## RbLuO2 (space group P63/mmc)
mBJ results
calculated energy band gap: 5.17 eV

## GeSiN2O (space group Cm, monoclinic), biaxially strained by +0.5% in the (001) plane
r2SCAN results
calculated energy band gap: 4.27 eV

## rubidium selenide (space group Fdd2, orthorhombic), at the lattice parameters of Cs2Se
SCAN results
calculated energy band gap: 1.80 eV

## Ni5SiP (space group P4/mmm, tetragonal)
PBEsol results
calculated energy band gap: 0.00 eV

## ordered K0.5Na1.5S (space group P-4m2, tetragonal)
HSE06 results
calculated energy band gap: 3.38 eV

## ZrHf2SSe5 (space group P3m1, trigonal), -0.5% axial strain in the [11-20] direction
rVV10 results
calculated energy band gap: 0.35 eV

## AgAl3 (space group Pmmm)
HSEsol results
calculated energy band gap: 0.00 eV

## Ti2Zr2N3 (space group C2/m, monoclinic)
HSE06 results
calculated energy band gap: 0.00 eV

## NaY2AgSe4 (space group P2/m, monoclinic), pressurized to 3 GPa
MS2 results
calculated energy band gap: 1.68 eV

## ordered SrMg0.5Zn0.5 (space group P4/mmm, tetragonal), [100], [001] shear strain component = +3.38%
PBEsol results
calculated energy band gap: 0.00 eV

## Ca3S2Te (space group P-3m1, trigonal), biaxially strained by -2.25% in the (0001) plane
LDA results
calculated energy band gap: 0.92 eV

## K2Bi2O5 (space group P1)
EV93 results
calculated energy band gap: 2.08 eV

## Ga3AsS2 (space group Immm)
HSE06 results
calculated energy band gap: 0.00 eV

## Ag2VPO6 (space group C2/m, monoclinic), biaxially strained by +2% in the (010) plane
HSE06 results
calculated energy band gap: 3.40 eV

## ordered Cd0.2Zn0.8Se0.8Te0.2 (space group Imm2, orthorhombic), pressurized to 1.5 GPa
r2SCAN results
calculated energy band gap: 1.23 eV

## stannite copper cadmium germanium selenide (space group I-42m, tetragonal)
r2SCAN results
calculated energy band gap: 0.16 eV
experiment: band gap = 1.29 eV (300 K)